DFT results

Compound & Symmetry & Case & observed & Theory & Remark & Result \\
\hline
(010) Ga2AlN3 surface & Imm2 & 18.9 Å thick layer & - & HSE06@PBE & - & conduction band minimum below the vacuum level 3.32 eV \\
WMoSe2Te2 & P-6m2 & Sb substituting for Mo, 1 in 4 & - & rev-vdW-DF2 & doubtful & substitutional energy 3.11 eV \\
Rb2PdC2 & P-3m1 & - & optical gap 2.77 eV (at the absorption edge's inflection point, at an unstated temperature, by diffuse reflectance, on a powder) & HSE06@PBE & - & calculated band-gap energy 2.47 eV \\
GeGaSbTe4 & R3m & 2D form, 2 monolayers & - & DFT-LDA & doubtful & vacuum work function 5.12 eV \\
GaAlNP & P3m1 & point defect As_P (next to 1 Al and 3 Ga), at a (0001) biaxial strain of -1% (ordered structure's axes), site fraction 1/8 & - & HSE06 hybrid DFT & - & calculated energy gap between occupied and unoccupied states 0.144 eV \\
SnGe3 & R3m & (11-20) surface, 4.2 Å film, hydrogen-capped & - & DFT (PBE) & - & slab thickness between the outermost non-H nuclei 2.168 Å; minimum interatomic distance excluding H atoms 2.459 Å \\
Hf2ZrMoPb2 & C2/m & point defect Pb_Hf[0], supercell size: 36 atoms & - & DFT (PBEsol) & - & average outward displacement of the defect's nearest neighbors 0.064 Å; maximum atomic displacement in the host lattice 0.121 Å \\
GeBi2Te4 & R3m & - & GeBi2Te4 (R-3m): formation enthalpy -149.8 kJ/mol (powder, 298 K, EMF of concentration cells) & PW91 & doubtful: it includes the strain energy of another functional's geometry & heat of formation -0.19 eV atom⁻¹ \\
SnGeSTe & R3m & Bi substituting for Ge, 1 in 7 & - & rev-vdW-DF2 & - & calculated maximum bandgap in the neighbourhood of the Fermi energy 0.335 eV; calculated energy gap between occupied and unoccupied states 0.000 eV \\
ScInAl2N4 & R-3m & - & - & rev-vdW-DF2 & doubtful: it includes the strain energy of another functional's geometry & heat of formation -1.12 eV atom⁻¹ \\
ZrMoN2 & P-6 & point defect V_Mo[0] (site 2 of 3), supercell size: 36 atoms, reference: pure elements & - & DFT (PBE) & - & ΔEf 4.03 eV \\
1T-TiSe2 & - & 2D form, 1 ML & - & optB86b-vdW & doubtful: it includes the strain energy of another functional's geometry & heat of formation -1.05 eV atom⁻¹ \\